DFT results

Crystal	Space group	System	Method	Remark	Result	experiment
monoclinic Pb<sub>3</sub>Sb (lead antimonide)	Pm, No. 6	-	GGA-PBEsol	-	mean Fermi velocity 8.632 10⁵ m/s	-
monoclinic Ru-Ga compound Ru<sub>3</sub>Ga<sub>4</sub>	C2/m, No. 12	-	PET-MAD-S 1.6 (machine-learned potential)	-	lowest optical phonon at the zone centre (negative if imaginary) 60.09 cm⁻¹	-
tetragonal LaIrSi<sub>3</sub> (lanthanum iridium silicide)	I4mm, No. 107	-	GGA-PBE	-	lattice constant a 4.299 Å; lattice constant c 9.891 Å; density 7.547 g/cm³; mean distance to the nearest neighbour 2.550 Å	a = 4.278, c = 9.831 Å (BaNiSn3 type, powder x-ray diffraction)
Ga2TeSe	P-6m2	P-6m2 order with 30% unlike pairs	LDA	-	calculated band gap 0.00 eV	GaTe0.5Se0.5 (alloy, monoclinic, C2/m): band gap 1.8 eV (nanostructure, photoluminescence)
FeSe	Fm-3m	-	HSEsol	not the ground state	calculated band gap 0.00 eV	-
rhombohedral SnBiSbSe<sub>4</sub>	R3m, No. 160	+2% [0001] uniaxial strain	GGA-PBEsol	-	calculated band gap 0.00 eV	-
tetragonal W-Fe-Zn compound WFeZn<sub>2</sub>	P4/mmm, No. 123	in the unit cell of CrFeZn<sub>2</sub>	GGA-PBEsol	-	magnetic moment 0.47 μB per atom	-
rutile NiF<sub>2</sub>	-	-	GGA-PBEsol	not the ground state	magnetic moment 0.67 μB per atom	-